Calculations on the (001) surface of γ-SnF2 (space group P41212) (8.2 Å film) with DFT-PBE (remark: doubtful: it includes the strain energy of another functional's geometry) yield an E_surf of 0.25 J/m2. With DFT (r2SCAN), we obtain for Cu substituting for Ag in Ag (space group Fm-3m) (1 in 27) (remark: doubtful) an electronic density of states near the Fermi level (within about 0.4 eV) of 0.312 states/eV per atom. With DFT-PBE, we obtain for a (100)-oriented ordered Sn₀.₅Ge₀.₅O₂ surface (space group Pmn2₁) (thickness t = 6.2 Å) an average nearest-neighbor distance ⟨d_NN⟩ of 1.857 angstrom, a vertical distance between the film's topmost and bottommost nuclei of 6.161 angstrom and a minimum atomic pair distance r_min of 1.765 angstrom. Calculations on Ti2Nb2MnFe7 (space group P3m1) with PET-OMat-S (machine-learned potential) yield a Hill shear modulus of 65.65 GPa, a Hill-averaged Young's modulus of 166.0 GPa, a highest Γ-point phonon frequency of the simulation cell of 353.3 cm-1 and a TiNbFe₄–TiNbMn₄ mixing energy (P63mc endmembers as reference) of 2.243 meV/atom. With PW91, we obtain for MnSi2 (space group I4/mcm) (remark: doubtful: it includes the strain energy of another functional's geometry) a formation enthalpy of -0.23 eV per atom. Calculations on ScIn₂Ga₃N₆ (space group Cm) with SCAN yield an effective mass of electrons of 0.16 m₀. With PET-OMAD-S (machine-learned potential), we obtain for a neutral Ga interstitial in In4GaSb5 (space group R3m) (30-atom cell, from the pure elements) an energy of formation of 0.86 eV. Calculations on a (010)-oriented MoGeO₄ surface (space group Cmmm) (thickness t = 10.1 Å) with DFT-PBE (remark: not the ground state; doubtful) yield an electronic density of states near the Fermi level (within about 0.2 eV) of 0.345 states/eV per atom and a spin polarisation near the Fermi level of 58.09 %. Calculations on Ti₂BiAlO₆ (space group R3) with DFT-PBEsol yield a magnetization M of 0.15 Bohr magnetons per atom. Calculations on Mo substituting for W in NbWSe4 (space group P-3m1) (1 in 6) with PBE+D3(BJ) yield a unit-cell edge length a of 3.349 angstrom, a mean distance between the dopant and its 6 nearest neighbours of 2.546 angstrom and an atomic volume change ΔΩ/Ω_0 of -0.124 %. Calculations on a (112̄0)-oriented ordered In₀.₅Ga₀.₅As₀.₅P₀.₅ surface (space group P3m1) (thickness t = 4.1 Å) with r2SCAN+D4 (remark: doubtful: it includes the strain energy of another functional's geometry) yield an E_surf of 0.61 J/m2. Calculations on a (010)-oriented Mn₃S₂Se surface (space group Immm) (thickness t = 9.8 Å) with DFT (LDA) yield a workfunction of 4.41 eV. Calculations on Zr₃C₂ (space group R3̄c) with DFT-PBEsol yield an electronic density of states near the Fermi level (within about 0.4 eV) of 0.608 states/eV per atom, a Hill shear modulus of 83.04 GPa, a Hill-averaged Young's modulus of 216.7 GPa, an elastic modulus C11 of 285.2 GPa, an elastic modulus C12 of 158.7 GPa and an elastic modulus C13 of 110.3 GPa. Calculations on ZnCd₂S₃ (space group Cmc2₁) with DFT-PBEsol yield a ρ_calc of 4.695 g/cm3, an average nearest-neighbor distance ⟨d_NN⟩ of 2.389 angstrom, a unit-cell edge length a of 12.04 angstrom, a b-axis lattice constant of 6.954 angstrom, a c-axis lattice parameter of 6.529 angstrom and a mean nearest-neighbour (NN) distance of zinc for a coordination number of 4 of 2.325 angstrom. Calculations on the V_Zr (q = 0) defect in a sheet of HfZr₂S₆ (27-site supercell) with DFT-PBE (remark: doubtful) yield a valence band maximum below the vacuum level of 6.46 eV. With DFT-PBEsol, we obtain for Ag₂ZnSiSO₃ (space group Pc) a mean atomic volume of 14.2 A^3/atom. Calculations on the (10-10) surface of NiAs-type RhBi (space group P63/mmc) (14.5 Å film) with PW91 yield an electronic density of states near the Fermi level (within about 0.2 eV) of 0.645 states/eV per atom. Calculations on the V_Si (q = 0) defect in orthorhombic PtSi (space group Pnma) (32-site supercell) with DFT-PBEsol yield an average outward breathing displacement of the defect's nearest neighbours of -0.007 angstrom and a largest atomic shift in the host crystal of 0.159 angstrom. With DFT-PBEsol, we obtain for wurtzite AlN (space group P63mc) an elastic modulus C44 of 111.0 GPa, a VRH Poisson's ratio of 0.252, a longitudinal sound speed in the polycrystalline material of 10.51 km s⁻¹, a transverse elastic wave velocity in the polycrystal of 6.050 km s⁻¹ and a Debye temperature derived from elastic moduli of 914.6 K. When it is measured, the C44 is 118 GPa, the Poisson's ratio is 0.26, the longitudinal speed of sound is 10127 m/s, or 10.127 km/s (wurtzite), the transverse speed of sound is 6.27 km/s (typical polycrystalline ceramic, density 3.23 g/cm3) and the Debye temperature is 1150 K (wurtzite). With DFT-PBE, we obtain for the Mg_Zn (q = 0) defect in ordered Mg₀.₅Zn₀.₅O (space group P3m1) (36-site supercell, all Δμ = 0 relative to the elemental phases) (remark: doubtful: it includes the strain energy of another functional's geometry) an energy of formation of -2.32 eV. With DFT-PBE, we obtain for CuInAl (space group Amm2) an electronic density of states near the Fermi level (within about 0.4 eV) of 0.346 states/eV per atom. With DFT-PBEsol, we obtain for the (11-20) surface of BaSi2 (space group P6/mmm) (8.2 Å film) an average nearest-neighbor distance ⟨d_NN⟩ of 2.725 angstrom, a vertical distance between the film's topmost and bottommost nuclei of 6.711 angstrom and a minimum atomic pair distance r_min of 2.367 angstrom. Calculations on Cl substituting for O (next to 1 Al, 1 Cu and 2 In) in Cu2InAlO4 (space group C2/m) (12.5% Cl) with DFT-PBEsol yield a unit-cell edge length a of 11.66 angstrom, a b-axis lattice constant of 2.976 angstrom, a c-axis lattice parameter of 5.776 angstrom, a mean distance between the dopant and its 4 nearest neighbours of 2.530 angstrom and an atomic volume change ΔΩ/Ω_0 of 5.628 %. Calculations on a (101̄0)-oriented wurtzite HgTe surface (space group P6₃mc) (thickness t = 16.0 Å) with HSE03 yield a theoretical band-gap energy of 0.62 eV. Measurements on bulk HgTe (F-43m) find a band gap of 0 eV (a semimetal, at an unstated temperature). Calculations on a neutral Cd vacancy in Cd3ZnSSe3 (space group R3m) (32-atom cell) with DFT-PBE yield an average outward breathing displacement of the defect's nearest neighbours of -0.141 angstrom and a largest atomic shift in the host crystal of 0.199 angstrom. Calculations on a (010)-oriented Au₂O₃ surface (space group Fdd2) (thickness t = 12.8 Å) with HSE06@PBE (remark: doubtful: the step to a band edge, which was taken from another method's bands, may not hold here) yield a theoretical band-gap energy of 1.14 eV. With DFT-PBE, we obtain for a (100)-oriented MnP-type PtGe surface (thickness t = 11.5 Å) an electronic density of states near the Fermi level (within about 0.2 eV) of 0.329 states/eV per atom. With DFT-PBE, we obtain for the Cuᵢ (q = 0) defect in LaScTa₂O₈ (space group Cm) (24-site supercell) a largest atomic shift in the host crystal of 0.316 angstrom. With revPBE, we obtain for the (100) surface of ZrMoTe8 (space group P422) (6.6 Å film) (remark: doubtful: it includes the strain energy of another functional's geometry) an E_surf of 0.09 J/m2. With HSE06@PBE, we obtain for an atomically thin sheet of PbHgTe₂ (space group R3m) (1-layer-thick film) a theoretical band-gap energy of 1.11 eV. Calculations on vacancy-ordered double perovskite Rb2SnCl6 (space group Fm-3m) with DFT-PBEsol yield a mean atomic volume of 28.5 A^3/atom. As measured, Rb2SnCl6 (Fm-3m) has a volume of 28.94 Å³/atom (diffraction). Calculations on the (10-10) surface of Co2AlPb2 (space group P-3m1) (6.9 Å film) with DFT (LDA) yield an average nearest-neighbor distance ⟨d_NN⟩ of 2.430 angstrom, a vertical distance between the film's topmost and bottommost nuclei of 5.665 angstrom and a minimum atomic pair distance r_min of 2.288 angstrom.